Calculated properties

Calculations on UIrSb [No. 216] with DFT-LDA yield a volume of 23 Å³/atom.

Calculations on TiMo2TaSi4 [No. 25] ((100) in-plane biaxial strain of +2.4%) with SevenNet-0 (machine-learned potential) yield a volume of 16 Å³/atom.

With DFT (PBEsol), we obtain for Fe4Co8Al3Si [No. 221] a volume of 11 Å³/atom.

Calculations on Cr3Au5 [No. 65] ((001) in-plane biaxial strain of -1.5%) with DFT (PBEsol) (remark: not the ground state) yield a volume of 16 Å³/atom.

Calculations on InBi [No. 129] ((110) in-plane biaxial strain of +0.8%) with mBEEF yield a volume of 31 Å³/atom. In the lab, unstrained InBi (P4/nmm) shows a volume of 29.88 Å³/atom (diffraction).

Calculations on Mg2SiO4 [No. 164] ((0001) in-plane biaxial strain of -1.6%) with rigid-ion Morse (force field) yield a volume of 10 Å³/atom. When unstrained Mg2SiO4 (Pnma) is measured, the volume is 10.37 Å³/atom (diffraction).

Calculations on ordered WS1.5Se0.5 [No. 160] (ordered R3m structure with 5% unlike-atom pairs) with rVV10 yield a volume of 19 Å³/atom.

Calculations on CrO [P42/mmc] with DFT (PBEsol) yield a volume of 11 Å³/atom.

With r²SCAN+D3(BJ), we obtain for ordered MoSe1.5Te0.25S0.25 [No. 1] a volume of 22 Å³/atom.

With DFT (PBEsol), we obtain for PbHfO3 [P4mm] a volume of 14 Å³/atom. Experimentally, PbHfO3 (Pbam) has a volume of 14.12 Å³/atom (diffraction).

Calculations on C2N2O6S2 [C2/c] (at 6 GPa) with r²SCAN+D3(BJ)-ATM yield a volume of 11 Å³/atom.

With MS1, we obtain for Ba3FeSn2O9 [No. 164] a volume of 14 Å³/atom.

Calculations on ordered Ba0.75Sr0.25PdTe [No. 5] ((010) in-plane biaxial strain of +1.5%) with DFT (PBEsol) yield a volume of 28 Å³/atom.

Calculations on infinite-layer SrCuO2 [No. 123] ((100) in-plane biaxial strain of -1.2%) with HSE06 hybrid DFT yield a volume of 13 Å³/atom.

With DFT (PBEsol), we obtain for InHfTi2N4 [No. 10] a volume of 11 Å³/atom.

With HSE06+D3(BJ), we obtain for C16H4F6P2O2 [No. 2] a volume of 12 Å³/atom.

With DFT-LDA, we obtain for Ag2TiF6 [No. 162] a volume of 14 Å³/atom.

Calculations on Cs2ZnS2 [No. 72] with DFT (PBEsol) yield a volume of 31 Å³/atom.

Calculations on ordered CaAl1.5Ga2.5 [No. 3] with r²SCAN+SOC yield a volume of 20 Å³/atom.

Calculations on Mg2Ag3Cd3 [P-6m2] (-1.6% uniaxial strain along [1-100]) with r2SCAN meta-GGA yield a volume of 19 Å³/atom.

With r2SCAN meta-GGA, we obtain for GdO2 [P42/mnm] a volume of 16 Å³/atom.

With r2SCAN meta-GGA, we obtain for corundum-type V2O3 [No. 167] ((11-20) in-plane biaxial strain of +1%) a volume of 10 Å³/atom. When unstrained V2O3 (R-3c) is measured, the volume is 9.86 Å³/atom (diffraction).

Calculations on Pb7STe6 [No. 166] (at p = 4 GPa) with DFT (PBEsol) yield a volume of 30 Å³/atom.

With optB88-vdW, we obtain for Na2Hg2CaBi2 [No. 166] a volume of 30 Å³/atom.

Calculations on NiAs-type TiS with BEEF-vdW yield a volume of 15 Å³/atom. Measurements on it find a volume of 15.18 Å³/atom (diffraction).

With MACE-MPA-0 (machine-learned potential), we obtain for NaMoIn2F6 [No. 123] (ordered P4/mmm structure with 33% unlike-atom pairs) a volume of 17 Å³/atom.

Calculations on Pb3STeSe [No. 12] ((100) in-plane biaxial strain of -1.2%) with r2SCAN meta-GGA yield a volume of 30 Å³/atom.

Calculations on C12H12Br4CuN2 [No. 2] (at p = 4 GPa) with rVV10 yield a volume of 11 Å³/atom. In experiments on C12H12Br4CuN2 (P-1) at ambient pressure, the volume is 12.62 Å³/atom (120 K, diffraction).

With r2SCAN meta-GGA, we obtain for BaGa2B2O7 [No. 63] a volume of 12 Å³/atom. In the lab, it shows a volume of 12.36 Å³/atom (diffraction).

Calculations on ZrNbMo2Cr4C4 [No. 107] (at p = 7.5 GPa) with DFT (PBEsol) yield a volume of 11 Å³/atom.

With BEEF-vdW, we obtain for beta-MoSi2 [No. 180] ((10-10) in-plane biaxial strain of -0.8%) a volume of 13 Å³/atom. As measured, unstrained MoSi2 (I4/mmm) has a volume of 13.42 Å³/atom (diffraction).

With HSE06 hybrid DFT, we obtain for Ag2In2STe3 [C2] a volume of 32 Å³/atom.